1. W3TeSe5 [Cmc2_1]: HSE calculated lowest direct bandgap 1.69 eV, calculated E_g^SOC 1.28 eV
2. Ga5CoNb [P4/mmm]: r²SCAN E_f -0.21 eV/atom
3. Fe4Ni3Pt2 [I4/mmm]: r²SCAN bulk modulus K 205 GPa
4. ZrBi [P63/mmc]: r2SCAN+rVV10 bulk modulus K 87 GPa
5. W2ZrB3 [Cmcm]: r²SCAN E_f -0.53 eV/atom
6. MoHfO5 [C2/c]: r²SCAN net magnetization 0.00 μ_B/atom
7. columbite titanium dioxide: r2SCAN+U calculated lowest direct bandgap 3.20 eV; vs measured: TiO2 (anatase, I41/amd): smallest direct gap 3.5 eV
8. (NH4)3CuAl4(NH3)F16 [P1]: r2SCAN+rVV10 E_f -2.12 eV/atom
9. YAsP4 [P2_1/m]: r²SCAN bulk modulus K 69 GPa
10. LiHfPd [I4mm]: r²SCAN net magnetization 0.00 μ_B/atom
11. Ni3Sn-type lanthanum trialuminide: r²SCAN E_f -0.48 eV/atom; vs measured: formation enthalpy -176 kJ/mol (powder, direct calorimetry)
12. Co3SeS4 [R3m]: r²SCAN ρ 4.78 g/cm³, decomposition energy (negative if stable) 82 meV per atom, atomization energy per atom 3.96 eV/atom, density of states at the Fermi energy 0.49 per eV per atom